Calculated properties

MACE-MPA-0 (machine-learned potential) gives ordered Hf1.5Zr0.5OS (space group P3m1, trigonal) a bulk elastic modulus of 180 GPa.

DFT-PBEsol predicts that ordered AlAs0.5Sb0.5 (space group R3m, rhombohedral) (under uniaxial strain of -1% in the [11-20] direction) has a mean atomic volume of 25.9 Å³ per atom.

DFT (LDA) gives bismuth telluride (Bi2Te3) (space group C2/m, monoclinic) a mean atomic volume of 33.2 Å³ per atom. In the lab, Bi2Te3 (R-3m) shows a volume of 33.87 Å³/atom (diffraction).

r2SCAN+D4 predicts that Ga2AlBP4 (space group Amm2, orthorhombic) (-4.5% strain along [010], no Poisson relaxation) (remark: doubtful) has a low-frequency dielectric constant of 10.7.